orthorhombic K₂LaSb₃O₁₀ (space group Pnn2) by DFT (r2SCAN) -> net magnetization 0.00 μ_B/atom
orthorhombic CdSiN₂ (space group Pna2₁) by DFT (r2SCAN) -> average volume per atom 11.8 Å³ per atom
Mg6Cd23SnSe30 (space group P1) by HSEsol -> heat of formation -0.84 eV/atom
trigonal ScInAl₂O₆ (space group P3̄m1) by DFT (r2SCAN) -> heat of formation -3.01 eV/atom
tetragonal LiBeSb (space group P4/nmm) by DFT (r2SCAN) -> heat of formation -0.29 eV/atom
tetragonal Sr₂ThGe₄O₁₂ (space group P4/nbm) by DFT (r2SCAN) -> bulk modulus K 114 GPa
rhombohedral CuTe₂ (space group R3̄m) by r2SCAN+D4 -> D_calc 6.93 g/cm^3, decomposition energy ΔEd (compound minus competing phases) 98 meV atom⁻¹, total DOS at the Fermi energy 0.11 per eV per atom
monoclinic ZnGaAlTiN₄ (space group Pc), Ni substituting for Ti (NiTi) by the study of a defect (r2SCAN, against HSE06's band edges) -> defect formation energy E_f (EF at midgap, most favorable chemical potentials) 3.34 eV
hcp Ti, (101̄0) slab by DFT (r2SCAN) -> work function 3.87 eV [observed: Ti (P63/mmc): work function 4.33 eV (approximate)]
alpha-PbO2-type TiO₂, (111) slab, on: cation by r2SCAN+U (remark: with the H2O split) -> E_ads(H₂O) on a metal or metalloid ion -1.53 eV, cation-site adsorption energy of H₂O relative to that of NH₃ -0.11 eV
orthorhombic BiGaO₃ (space group Cmc2₁) by DFT (r2SCAN) -> net magnetization 0.00 μ_B/atom
Mg3Ni4ScTi8O24 (space group R-3) by DFT (r2SCAN) -> average volume per atom 10.2 Å³ per atom
NiRuSb6 (space group Pn-3) by DFT (r2SCAN) -> D_calc 7.53 g/cm^3, decomposition energy ΔEd (compound minus competing phases) -36 meV atom⁻¹, E_coh 3.49 eV/atom, total DOS at the Fermi energy 0.02 per eV per atom
rhombohedral Ge₂O₃ (space group R3̄) by the study of doping limits (r2SCAN+rVV10, against HSE06's band edges) -> p-type Fermi level limit above Ev 0.06 eV, n-type Fermi-level limit below EC 1.28 eV
Ta12MoO33 (space group C2) by DFT (r2SCAN) -> D_calc 7.31 g/cm^3, decomposition energy ΔEd (compound minus competing phases) -13 meV atom⁻¹, E_coh 7.25 eV/atom
trigonal Tl₄P₂O₇ (space group P3̄), spin polarization neglected by DFT (r2SCAN) -> computed Eg (direct) 3.32 eV
cubic VCo₂Zn (space group Fm3̄m) by DFT (r2SCAN) -> net magnetization 0.00 μ_B/atom
cubic Mg₅Rh₆As₆ (space group Im3̄m) by DFT (PBEsol) -> net magnetization 0.00 μ_B/atom
trigonal Pb₂Hf₄N₃ (space group P3̄m1) by DFT (r2SCAN) -> net magnetization 0.00 μ_B/atom
monoclinic Nb₂MoO₈ (space group Cm) by DFT (r2SCAN) -> average volume per atom 14.1 Å³ per atom
cubic CaSc₂O₄ (space group Fd3̄m), (100) slab by DFT (r2SCAN) -> γ_surf 1.12 J m-2
La2Ir2In (space group P4/mbm), (001) surface by RPBE -> RPBE-calculated nitrogen adsorption energy ΔE_N* -0.06 eV
orthorhombic Ti₁₃W₂O₃₂ (space group Fmmm) by r2SCAN+rVV10 -> net magnetization 0.00 μ_B/atom
Ac7ZnGa3ThN12 (space group P-1) by r2SCAN+rVV10 -> D_calc 9.44 g/cm^3, decomposition energy ΔEd (compound minus competing phases) 0 meV atom⁻¹, E_coh 5.46 eV/atom
trigonal Tl₂Sr₃O₄ (space group P3̄m1) by r2SCAN+rVV10 -> D_calc 7.16 g/cm^3, decomposition energy ΔEd (compound minus competing phases) 0 meV atom⁻¹, E_coh 4.71 eV/atom
hexagonal Na₃Sc₈Zr₃S₁₆ (space group P6₃/mmc) by DFT (r2SCAN) -> heat of formation -1.99 eV/atom
Bi16O7SF32 (space group P1), (010) surface by r2SCAN+rVV10 -> γ_surf 0.46 J m-2
beta-CdP2 (space group P43212) by hybrid DFT (HSE06) -> computed Eg (direct) 2.30 eV [observed: band gap 2.02 eV (single crystal, 293 K)]
MgTaOsIr (space group F-43m), (110) surface by DFT (r2SCAN) -> work function 4.53 eV
monoclinic BiIn₃S₆ (space group C2/m) by r2SCAN+rVV10 -> modulus of rigidity 16 GPa, Young's modulus (Y) 41 GPa
monoclinic Cu₁₂Al₁₃SiO₂₇F (space group Pm) by r2SCAN+U+rVV10 -> net magnetization 0.00 μ_B/atom
monoclinic NaAgGaAlO₄ (space group Pc), (011) slab by DFT (r2SCAN) (remark: may be polar) -> γ_surf 1.18 J m-2